Simulation summary

Within HSE06, argentous fluoride (P6<sub>3</sub>/mmc) (remark: doubtful: it relaxed to a cell whose proportions differ from the given one's by over 8%) is found to have a mean atomic volume of 15.2 Å3/atom. As measured, AgF (Fm-3m) has a volume of 14.89 Å³/atom (diffraction).
Within LDA, CrZrAs2 (P-3m1) is found to have a near-Fermi-level density of states (DOS, window half-width ≈ 0.4 eV) of 0.557 states/eV per atom and a largest local magnetic moment (spin contribution) of 2.539 Bohr magnetons.
SnSi<sub>2</sub>Ge<sub>3</sub> (P3m1) was studied in LAK, where its ΔE<sub>f</sub> equals 0.13 eV atom⁻¹.
Ag<sub>2</sub>CdGeSe<sub>3</sub>Te (Cm) was studied in r2SCAN, where its shortest Te–neighbor distance in the first coordination shell equals 2.600 Å and its longest Te–neighbour distance in the first coordination sphere equals 2.836 Å.
Within r2SCAN, LaAgBi<sub>2</sub> (P4/nmm) is found to have a ΔE<sub>f</sub> of -0.68 eV atom⁻¹.
BaSrIrGa (R3m) was studied in r2SCAN, where its mean atomic volume equals 35.1 Å3/atom.
YbNi<sub>4</sub>Zn (F-43m) was studied in MACE-MPA-0 (machine-learned potential), where its wavenumber of the lowest-lying optical phonon at the Brillouin zone centre (negative if imaginary) equals 108.7 1/cm.
Within PET-OMAD-S (machine-learned potential), ordered KTe<sub>0.5</sub>S<sub>1.5</sub> (Cc) is found to have a B<sub>0</sub> of 15 GPa.
Ca<sub>2</sub>WO<sub>5</sub> (C2/c) was studied in r2SCAN, where its ΔE<sub>f</sub> equals -2.93 eV atom⁻¹.
Ba<sub>2</sub>MnZn<sub>2</sub>P<sub>2</sub>O<sub>2</sub> (I4/mmm) was studied in HSE06, where its theoretical E<sub>gap</sub> equals 0.00 eV.
CdSb-type zinc monoarsenide (under 4 GPa) was studied in PBEsol (remark: without LO-TO splitting), where its maximum zone-center phonon frequency (no LO-TO splitting) equals 266 1/cm.
CoAuAgIn<sub>2</sub> (P3m1) was studied in PBEsol (remark: without LO-TO splitting), where its maximum zone-center phonon frequency (no LO-TO splitting) equals 199 1/cm.
Within LDA, BiTeS (C2/m) is found to have a shear modulus (VRH average) of 16.17 GPa, a VRH-averaged elastic modulus E of 42.67 GPa, a Hill-averaged Poisson ratio of 0.320, a v<sub>L</sub> (polycrystal) of 2.956 km/s, a v<sub>t</sub> (polycrystal) of 1.522 km/s and a θ<sub>D</sub> from the mean sound velocity of 164.7 K.
Within DD-RSH-CAM, cubic double perovskite strontium aluminum tantalate is found to have a theoretical E<sub>gap</sub> of 6.40 eV.
Within LAK, CaPdAl6 (P4/mmm) is found to have a mean atomic volume of 19.4 Å3/atom.
VTa<sub>2</sub>B<sub>2</sub> (P4/mbm) was studied in HISS+SOC, where its theoretical E<sub>gap</sub> equals 0.00 eV.
Within LDA, Al<sub>5</sub>N<sub>2</sub>Sb<sub>2</sub>P (Cm) (remark: doubtful: it includes the strain energy of another functional's geometry) is found to have a ΔE<sub>f</sub> of -0.54 eV atom⁻¹.
Within HSE06, lanthanum oxide bromide (P4/nmm) is found to have a theoretical lowest direct band-gap energy E<sub>dir</sub> of 5.231 eV. As measured, it has a band gap of 5.35 eV (powder, diffuse reflectance).
Pd<sub>2</sub>Ni (I4/mmm) (+1% uniaxial strain parallel to [001]) was studied in r2SCAN, where its unit-cell parameter a equals 2.732 Å, its lattice parameter c equals 10.97 Å, its D<sub>calc</sub> equals 11.01 g cm⁻³, its mean nearest-neighbor separation equals 2.583 Å, its shortest Pd–neighbor distance in the first coordination shell equals 2.583 Å and its longest Pd–neighbour distance in the first coordination sphere equals 2.822 Å.
Bi3SbSe2Te4 (R3m) (+0.75% uniaxial strain along [1-100]) was studied in r2SCAN+D3(BJ), where its mean atomic volume equals 32.3 Å3/atom.
InAl<sub>5</sub>Sb<sub>6</sub> (R3) was studied in PET-OMAD-S (machine-learned potential), where its elastic stiffness c44 equals 21.65 GPa, its Hill-averaged Poisson ratio equals 0.282, its empirical-model Hv equals 3.813 GPa, its v<sub>L</sub> (polycrystal) equals 4.282 km/s, its v<sub>t</sub> (polycrystal) equals 2.359 km/s and its θ<sub>D</sub> from the mean sound velocity equals 252.2 K.
Within MS2, TiSeTe (P3m1) is found to have a near-Fermi-level density of states (DOS, window half-width ≈ 0.2 eV) of 0.362 states/eV per atom and an average band velocity magnitude at E<sub>F</sub> of 3.476 10⁵ m/s.
Within LDA, TaW<sub>3</sub>Ru<sub>2</sub> (Cmm2) is found to have a near-Fermi-level density of states (DOS, window half-width ≈ 0.2 eV) of 0.982 states/eV per atom.
Within HSE06, thallium(I) hexafluoroantimonate (R-3) is found to have a theoretical lowest direct band-gap energy E<sub>dir</sub> of 6.398 eV, a directionally averaged hole effective mass (harmonic mean) of 3.151 m0, a shear modulus (VRH average) of 5.09 GPa, a VRH-averaged elastic modulus E of 13.09 GPa, an elastic stiffness c11 of 18.96 GPa and an elastic stiffness c12 of 7.23 GPa.